## Ba2Fe2OS2F2 [I4/mmm, No. 139], neutral vacant S site, 36-atom cell, from the pure elements
r2SCAN results
defect formation energy: 3.21 eV

## ZrCoGa2 [Cmcm, No. 63], neutral Ga-on-Co antisite defect, 32-atom cell
r2SCAN results
density of states within about 0.4 eV of the Fermi energy: 0.368 states/eV per atom

## Z-phase NbCrN, neutral N-on-Cr antisite defect, 24-atom cell
OFR2 results
density of states within about 0.4 eV of the Fermi energy: 0.459 states/eV per atom

## SnS [P4/nmm, No. 129], (100) surface, 10.4 Å film
HSE06 results
calculated direct gap Eg,dir: 1.081 eV
measured: bulk SnS (orthorhombic puckered-layer (Pmcn), Pnma): smallest direct gap 1.28 eV (300 K, polarized reflection/transmission)

## CoNiPt2Se8 [P1, No. 1]
r²SCAN+rVV10 results
average distance from Ni to its 6 nearest neighbors: 2.405 angstrom

## Zr3Ni [Cmcm, No. 63], Zn replacing Ni, 1 in 6
PBEsol results
substitution energy: 0.88 eV

## Sc4TiSb5 [I4/mmm, No. 139]
PBEsol results
bulk modulus B0: 76 GPa

## CdZn5SeTe5 [P3m1, No. 156], neutral interstitial Cu atom, 36-atom cell
HSE06 results
calculated largest gap near EF: 1.599 eV
calculated energy gap between occupied and unoccupied states: 0.000 eV

## TaNb4CN4 [I4mm, No. 107], (110) surface, 4.4 Å film
PBEsol results
density of states within about 0.2 eV of the Fermi energy: 0.562 states/eV per atom

## AgPS [Pnma, No. 62]
PBEsol results
volume: 20.1 Å3/atom

## MgPtIn [I4mm]
PBEsol results
volume: 17.7 Å3/atom

## V7Mo2 [C2/m], (100) surface, 17.9 Å film
HSE06 results
density of states within about 0.2 eV of the Fermi energy: 0.873 states/eV per atom